Computed values

Calculations on RbSO4F (space group P-1) with optB88-vdW (remark: doubtful) yield a computed max. energy gap near EF of 2.923 eV.

With B3PW91, we obtain for MgNi₄O₈ (space group R3̄m, rhombohedral) (remark: not the ground state) a computed max. energy gap near EF of 1.949 eV, a computed HOMO-LUMO energy gap ΔEHL of 1.949 eV and a highest spin moment of any atom of 1.690 μ_B.

With HSE06, we obtain for AuGa₅Te₈ (space group P4̄2m, tetragonal) a computed max. energy gap near EF of 0.925 eV and a computed HOMO-LUMO energy gap ΔEHL of 0.925 eV.

Calculations on the point defect Si_P (site 2 of 2) in Al₃P₂As (space group P2₁, monoclinic) (1 in every 16 substituted) with DD-RSH-CAM yield a computed max. energy gap near EF of 1.712 eV, a net spin magnetic moment per cell of 1 μ_B and a highest spin moment of any atom of 0.139 μ_B.

With DD-RSH-CAM, we obtain for beta-Ge₃N₄ a computed max. energy gap near EF of 4.525 eV and a computed HOMO-LUMO energy gap ΔEHL of 4.525 eV.

With TPSSh, we obtain for LiBaBi (space group P6₃/mmc, hexagonal) a computed max. energy gap near EF of 0.924 eV and a computed HOMO-LUMO energy gap ΔEHL of 0.924 eV.

With HSE06, we obtain for the point defect Hf_Y in a sheet of YI₃ (1 in every 8 substituted) a computed max. energy gap near EF of 2.669 eV, a computed HOMO-LUMO energy gap ΔEHL of 1.250 eV, a net spin magnetic moment per cell of 1 μ_B and a highest spin moment of any atom of 0.655 μ_B.

As measured, Cd0.25Zn0.75S (alloy, P63mc) has a band gap of 3.2 eV (film, optical absorption). Calculations on a neutral Zn vacancy (site 1 of 3) in CdZn3S4 (space group R3m) (32-atom cell) with HSE06 yield a computed max. energy gap near EF of 2.633 eV and a computed HOMO-LUMO energy gap ΔEHL of 0.000 eV.

Calculations on CdSnO₂ (space group P2₁/m, monoclinic) with HSE06+D3(BJ) yield a computed max. energy gap near EF of 1.574 eV and a computed HOMO-LUMO energy gap ΔEHL of 1.574 eV.

As measured, GeS2 (amorphous) has an optical gap of 3.07 eV (298 K, Tauc gap). With RS-DDH, we obtain for GeS₂ (space group P4₂/nmc, tetragonal) a computed max. energy gap near EF of 2.483 eV and a computed HOMO-LUMO energy gap ΔEHL of 2.483 eV.

With r2SCAN, we obtain for As substituting for S in a sheet of HfSn2S2Se4 (1 in 6) a computed max. energy gap near EF of 0.690 eV and a computed HOMO-LUMO energy gap ΔEHL of 0.000 eV.

With DD-r2SCANH, we obtain for In₂GaAl₃P₆ (space group Pm, monoclinic) a computed max. energy gap near EF of 2.395 eV and a computed HOMO-LUMO energy gap ΔEHL of 2.395 eV.